Computed values

formula & space group & theory & result & expt. \\
\hline
Sn2SiGeO8 & I-4m2 & rigid-ion Morse (force field) & stiffness matrix element C44 61.49 GPa; Poisson's ratio (Voigt–Reuss–Hill average) 0.340; polycrystalline longitudinal sound velocity 7.310 km s⁻¹; speed of sound (shear waves, polycrystal) 3.598 km s⁻¹; Debye temperature derived from elastic moduli 537.3 K & - \\
CdZnGe2As4 & I-4 & DFT-r2SCAN & stiffness matrix element C44 48.58 GPa; Poisson's ratio (Voigt–Reuss–Hill average) 0.263; polycrystalline longitudinal sound velocity 4.591 km s⁻¹; speed of sound (shear waves, polycrystal) 2.603 km s⁻¹; Debye temperature derived from elastic moduli 299.2 K & - \\
HfTa4C5 & I4/mmm & PET-OMat-S (machine-learned potential) & stiffness matrix element C44 151.1 GPa; Poisson's ratio (Voigt–Reuss–Hill average) 0.240; polycrystalline longitudinal sound velocity 6.232 km s⁻¹; speed of sound (shear waves, polycrystal) 3.646 km s⁻¹; Debye temperature derived from elastic moduli 534.1 K & - \\
rutile (TiO2) & - & DFT-PBEsol & stiffness matrix element C44 120.1 GPa; Poisson's ratio (Voigt–Reuss–Hill average) 0.289; polycrystalline longitudinal sound velocity 9.391 km s⁻¹; speed of sound (shear waves, polycrystal) 5.118 km s⁻¹; Debye temperature derived from elastic moduli 780.5 K & C44 125 GPa (rutile, single crystal, 293 K), Poisson's ratio 0.28 (rutile), longitudinal speed of sound 9.21 km/s (rutile), transverse speed of sound 5.14 km/s (Voigt-Reuss-Hill average of measured elastic constants), Debye temperature 760 K (rutile) \\
Ba2SrCa & P4mm & PET-OMat-S (machine-learned potential) & stiffness matrix element C44 10.36 GPa; Poisson's ratio (Voigt–Reuss–Hill average) 0.293 & - \\
PdCu4 & C2/m & PET-OMat-S (machine-learned potential) & stiffness matrix element C44 71.76 GPa; Poisson's ratio (Voigt–Reuss–Hill average) 0.357; polycrystalline longitudinal sound velocity 4.717 km s⁻¹; speed of sound (shear waves, polycrystal) 2.222 km s⁻¹; Debye temperature derived from elastic moduli 320.1 K & - \\
V2MoAl & P4_2/mmc & PET-OMat-S (machine-learned potential) & stiffness matrix element C44 55.57 GPa; Poisson's ratio (Voigt–Reuss–Hill average) 0.343 & - \\
Cu2TlAlS4 & I-4 & DFT-PBEsol & stiffness matrix element C44 38.56 GPa; highest Γ-point phonon frequency of the simulation cell 412.2 cm^-1; Poisson's ratio (Voigt–Reuss–Hill average) 0.340; polycrystalline longitudinal sound velocity 4.715 km s⁻¹; speed of sound (shear waves, polycrystal) 2.322 km s⁻¹; Debye temperature derived from elastic moduli 286.8 K & - \\